First-principles data

AgZnF3 in #127 by r2SCAN with spin–orbit coupling → r2SCAN Eg w/ SOC 1.77 eV
C16H16Se2 in P21/c by r2SCAN with spin–orbit coupling → r2SCAN Eg w/ SOC 3.41 eV
KV2AsO8 in #12 by r2SCAN with spin–orbit coupling → r2SCAN Eg w/ SOC 2.87 eV
Ga8SbAs7 in F-43m by r2SCAN with spin–orbit coupling → r2SCAN Eg w/ SOC 0.41 eV
Cd2ScNbO6 in #14 by r2SCAN with spin–orbit coupling → r2SCAN Eg w/ SOC 3.30 eV
CsK2BiCl6 in C2/c by r2SCAN with spin–orbit coupling → r2SCAN Eg w/ SOC 3.18 eV
C7H8ClNO2 in #14 by r2SCAN with spin–orbit coupling → r2SCAN Eg w/ SOC 3.67 eV
Li2TeCl6 in #162 by r2SCAN with spin–orbit coupling → r2SCAN Eg w/ SOC 2.62 eV
Na6PbO5 in #107 by r2SCAN with spin–orbit coupling → r2SCAN Eg w/ SOC 1.78 eV
Tl5IF4 in #12 by r2SCAN with spin–orbit coupling → r2SCAN Eg w/ SOC 1.73 eV
Cs2SiH5F in #107 by r2SCAN with spin–orbit coupling → r2SCAN Eg w/ SOC 3.40 eV
Ag2GeSeS2 in #36 by r2SCAN with spin–orbit coupling → r2SCAN Eg w/ SOC 0.78 eV
CsCaYCl6 in P312 by r2SCAN with spin–orbit coupling → r2SCAN Eg w/ SOC 5.95 eV
RbTl2InCl6 in #148 by r2SCAN with spin–orbit coupling → r2SCAN Eg w/ SOC 4.11 eV
Na3Ga3Te2O12 in Ia-3d by r2SCAN with spin–orbit coupling → r2SCAN Eg w/ SOC 2.87 eV
Cs6Ag2Br3Cl in #12 by r2SCAN with spin–orbit coupling → r2SCAN Eg w/ SOC 2.19 eV
Na3In(PO4)2 in #14 by r2SCAN with spin–orbit coupling → r2SCAN Eg w/ SOC 4.36 eV
Cs3MgZn2F9 in #164 by r2SCAN with spin–orbit coupling → r2SCAN Eg w/ SOC 5.62 eV
LiTlO in Pmmn by r2SCAN with spin–orbit coupling → r2SCAN Eg w/ SOC 0.91 eV
C13H14ClN3O2 in #4 by r2SCAN with spin–orbit coupling → r2SCAN Eg w/ SOC 3.55 eV
C2H4O2N2 in #14 by r2SCAN with spin–orbit coupling → r2SCAN Eg w/ SOC 3.84 eV
RbBiO2 in #15 by r2SCAN with spin–orbit coupling → r2SCAN Eg w/ SOC 2.36 eV
Cs4La3BiS8 in #166 by r2SCAN with spin–orbit coupling → r2SCAN Eg w/ SOC 2.41 eV
C10H9F3N2O in #4 by r2SCAN with spin–orbit coupling → r2SCAN Eg w/ SOC 3.05 eV
KNaPt(CN)4·3H2O in #9 by r2SCAN with spin–orbit coupling → r2SCAN Eg w/ SOC 1.15 eV
Cs2Rb2CdP2 in #166 by r2SCAN with spin–orbit coupling → r2SCAN Eg w/ SOC 0.99 eV
CsNaLiP in #160 by r2SCAN with spin–orbit coupling → r2SCAN Eg w/ SOC 0.46 eV
Li7OF5 in #63 by r2SCAN with spin–orbit coupling → r2SCAN Eg w/ SOC 5.15 eV
K2TiH2F8 in #14 by r2SCAN with spin–orbit coupling → r2SCAN Eg w/ SOC 5.34 eV
BaYInO4 in P21/c by r2SCAN with spin–orbit coupling → r2SCAN Eg w/ SOC 3.30 eV
C10H6N2O4 in C2/c by r2SCAN with spin–orbit coupling → r2SCAN Eg w/ SOC 2.50 eV
BaIn2O4 in P21/m by r2SCAN with spin–orbit coupling → r2SCAN Eg w/ SOC 2.80 eV [experiment: BaIn2O4 (monoclinic, P21/c): band gap = 2.8 eV (powder, diffuse reflectance)]